Computed values

| crystal | space group | measured | method | result |
|---|---|---|---|---|
| orthorhombic Mn2C | Pnnm, no. 58 | - | DFT-r2SCAN | maximum local moment m_max 2.55 μB; saturation magnetic polarisation Js 1.95 T; abs((N_↑ − N_↓)/(N_↑ + N_↓)) at EF 13 %; min(E_non-FM) − EFM 75 meV per magnetic atom |
| orthorhombic NiHf6N4 | Cmcm, no. 63 | - | DFT-r2SCAN | shear elastic modulus 140 GPa; E 348 GPa |
| rhombohedral InTe | R3m, no. 160 | InTe (tetragonal TlSe-type, I4/mcm): band gap 0.4 eV (77 K, scanning tunnelling spectroscopy) | DFT-HSE06 | calculated smallest direct gap 1.02 eV |
| MgCo2O4 | Fd-3m | - | DFT-r2SCAN | bulk modulus 215 GPa |